{"formula": "rhombohedral bismuth oxyfluoride (BiOF)", "sg": "R-3m, #166", "xc": "DFT (PBEsol)", "volume [Å3/atom]": 15.3, "measured": "BiOF (P4/nmm): volume 14.66 Å³/atom (diffraction)"}
{"formula": "LaPtPb3", "sg": "I4mm", "xc": "hybrid DFT (HSE06)", "volume [Å3/atom]": 28.5}
{"formula": "hexagonal dimanganese nitride (Mn2N)", "sg": "P63/mmc, #194", "case": "pressure: 4 GPa", "xc": "DFT (PBEsol)", "volume [Å3/atom]": 8.4}
{"formula": "hexagonal Co1 Ir1 V1", "sg": "P63/mmc, #194", "xc": "DFT (PBEsol)", "volume [Å3/atom]": 12.2}
{"formula": "cubic Bi3 In1 O1", "sg": "Pm-3m, #221", "xc": "MACE-MPA-0 (machine-learned potential)", "volume [Å3/atom]": 26.2}
{"formula": "monoclinic Cu2 Ga2 S1 Te3", "sg": "C2, #5", "case": "+2% (001) biaxial strain", "xc": "r²SCAN+SOC", "volume [Å3/atom]": 25.5}
{"formula": "Sn6STe5", "sg": "P-3m1", "case": "-4.5% biaxial strain in the (10-10) plane", "xc": "DFT (PBEsol)", "volume [Å3/atom]": 28.3}
{"formula": "Ti3Si", "sg": "Cmcm", "xc": "DFT (PBEsol)", "volume [Å3/atom]": 15.1}
{"formula": "BeMg2Zn2Te5", "sg": "R3m", "xc": "DFT (r2SCAN)", "volume [Å3/atom]": 29.4}
{"formula": "rhombohedral Mg1 Se2 Zn1", "sg": "R-3m, #166", "xc": "DFT (PBEsol)", "volume [Å3/atom]": 19.3}
{"formula": "orthorhombic Cs2 Si1 Zn1", "sg": "Cmcm, #63", "xc": "DFT (PBEsol)", "volume [Å3/atom]": 36.0}
{"formula": "orthorhombic C2 Fe3 Ni3 Zn2", "sg": "Fmmm, #69", "xc": "DFT (PBEsol)", "volume [Å3/atom]": 10.3}
{"formula": "orthorhombic As2 Ga3 In1 Sb2", "sg": "Amm2, #38", "case": "pressure: 8 GPa", "xc": "hybrid DFT (HSE06)", "volume [Å3/atom]": 24.5}
{"formula": "orthorhombic silicon carbide (SiC)", "sg": "Cmmm, #65", "xc": "HSE06+D3(BJ)", "volume [Å3/atom]": 14.1, "measured": "SiC (R3m): volume 10.36 Å³/atom (diffraction)"}
{"formula": "orthorhombic C2 Si1 W1", "sg": "Pmn21, #31", "xc": "MACE-MPA-0 (machine-learned potential)", "volume [Å3/atom]": 11.5}
{"formula": "tetragonal B2 N1 P1", "sg": "P-4m2, #115", "case": "-2% uniaxial deformation along [001]", "xc": "DFT (PBEsol)", "volume [Å3/atom]": 8.5}